Computed values

FeAl$_3$ (P4$_2$/mnm), ruthenium-for-iron substitution, substitution level 1/8 by HSE06 -> substitution energy -2.3 eV
CaV$_2$O$_5$ (Cmcm) by HSE06 -> mean electron effective mass 2.96 m_e
Cu$_5$Ge (1 0 0) (Cmmm), d$_{slab}$ = 7.3 Å by PBEsol -> surface energy 1.6 J/m2
BeTl2SiTe4 (I-42m), (100) surface, 12.5 Å film by r2SCAN -> surface energy 0.2 J/m2
Cs5CuSb2 (R-3m) by r2SCAN+rVV10 -> mean electron effective mass 0.47 m_e
Au$_4$Cu$_5$ (I4/mmm), zinc-for-copper substitution (next to 6 Au and 6 Cu), substitution level 1/15 by WC -> density of states within about 0.4 eV of the Fermi level 0.251 states/eV per atom
Sc3Zn8Al (R3m), Si substituting for Al, 1 in 4 by r2SCAN+SOC -> density of states within about 0.4 eV of the Fermi level 0.550 states/eV per atom
BaPtIn$_3$ (P4/nmm) by r2SCAN+SOC (remark: doubtful) -> density of states within about 0.2 eV of the Fermi level 0.547 states/eV per atom
La$_2$Pt$_4$Al$_3$Sn (P$\bar{4}$m2), neutral missing platinum atom (site 1 of 3), pure-element reservoirs, 30-atom supercell by PBEsol -> formation energy 2.1 eV
CdPbO$_3$ (R$\bar{3}$) by r2SCAN+rVV10 -> theoretical widest gap near the Fermi level 0.256 eV, theoretical gap between filled and empty levels 0.256 eV
SrMgAg$_2$Ga$_2$ (P$\bar{3}$m1) by PBEsol -> density of states within about 0.2 eV of the Fermi level 0.411 states/eV per atom, shear modulus (Hill average) 29.84 GPa, Young's modulus (Hill average) 76.45 GPa, elastic constant C11 124.4 GPa, elastic constant C12 50.21 GPa, elastic constant C13 27.77 GPa
CaIrO3-type MgGeO$_3$, iridium-for-magnesium substitution, substitution level 1/6 by HSE06 -> theoretical widest gap near the Fermi level 1.632 eV, theoretical gap between filled and empty levels 1.366 eV, net spin moment of the cell 1 μB, largest spin moment on one atom 0.758 μB; vs measured: undoped MgGeO3 (Pbca): optical gap 5.68 eV (polycrystal, 295 K, diffuse reflectance)
Ca2Zr3O8 (C2/m), (100) surface, 15.7 Å film by r2SCAN -> ionization energy 4.6 eV
Mg2Pb3S3Se2 (Cm) by r2SCAN -> lattice constant a 7.022 Å, lattice constant b 4.054 Å, lattice constant c 17.11 Å
Mg2Ge2Sb3As (C2) by HSE06 -> density 4.464 g/cm³, mean distance to the nearest neighbour 2.570 Å, lattice constant a 13.34 Å, lattice constant b 6.340 Å, lattice constant c 6.265 Å, β of the conventional cell 117.1 °
Ba$_2$AuCu (0 1 0) (Amm2), d$_{slab}$ = 11.3 Å by r2SCAN (remark: doubtful) -> density of states within about 0.2 eV of the Fermi level 0.789 states/eV per atom
TiNb$_2$Si$_6$ (0 0 1) (C222), d$_{slab}$ = 19.7 Å by HSE06 -> density of states within about 0.2 eV of the Fermi level 0.400 states/eV per atom
Y$_3$Te$_2$Se (1 1 0) (I4/mmm), d$_{slab}$ = 8.9 Å by HSE06 -> work function 2.5 eV
SnTeS4, neutral Te-on-S antisite (next to 1 Sn and 2 Te) in a sheet, 36-atom cell, from the pure elements by HSE06 (remark: doubtful: it includes the strain energy of another functional's geometry) -> formation energy 0.1 eV
BaSiO$_3$ (P2$_1$2$_1$2$_1$), chromium-for-silicon substitution, substitution level 1/8 by PBEsol (remark: doubtful) -> theoretical widest gap near the Fermi level 1.753 eV
ZnIn$_4$P$_4$S (11$\bar{2}$0) (R3m), d$_{slab}$ = 8.2 Å by PBEsol+U (remark: doubtful: it includes the strain energy of another functional's geometry) -> surface energy 0.6 J/m2
Ag$_2$Ti$_2$HfS$_6$ (P$\bar{3}$1m) by LDA -> density of states within about 0.4 eV of the Fermi level 0.569 states/eV per atom
Ba$_2$GaAsP (Pmmn) by rMS-RPBEl -> density of states within about 0.2 eV of the Fermi level 0.356 states/eV per atom
Cu$_2$GeS$_3$ (Imm2), tin-for-germanium substitution, substitution level 1/5 by r2SCAN+SOC (remark: doubtful: it includes the strain energy of another functional's geometry) -> substitution energy 0.0 eV
EuCdPb (11$\bar{2}$0) (P6$_3$mc), d$_{slab}$ = 7.5 Å by HSE06 -> theoretical band gap 0.0 eV
CdIn$_4$P$_4$Se (11$\bar{2}$0) (R3m), d$_{slab}$ = 4.2 Å by HSE12 -> electron affinity 3.3 eV
Ba$_2$CaSeO$_6$ (Fm$\bar{3}$m), antimony-for-calcium substitution, substitution level 1/4 by r2SCAN (remark: doubtful: the moment doesn't fit the electron count, so bands are partly filled on this k-mesh) -> net spin moment of the cell 0.556 μB, largest spin moment on one atom 0.035 μB
NaH (Fm-3m), (001) surface, 11.9 Å film by LDA -> theoretical band gap 3.2 eV
Ti$_3$Co$_5$ (Pbam), neutral hydrogen interstitial, supercell of 32 atoms, under titanium-rich conditions by r2SCAN (remark: doubtful) -> formation energy 0.0 eV
VRu$_2$Zn (P4/mmm), hafnium-for-vanadium substitution, Hf doping level: 12.5% by r2SCAN+SOC -> density of states within about 0.4 eV of the Fermi level 0.691 states/eV per atom
Y$_4$CTe$_2$ (0 0 1) (C2/m), d$_{slab}$ = 14.6 Å by LDA -> density of states within about 0.2 eV of the Fermi level 0.670 states/eV per atom
LaY$_2$ScP$_4$ (P2/m), silicon-for-phosphorus substitution (next to 1 La, 2 Sc and 3 Y), substitution level 1/16 by r2SCAN+SOC -> substitution energy 2.8 eV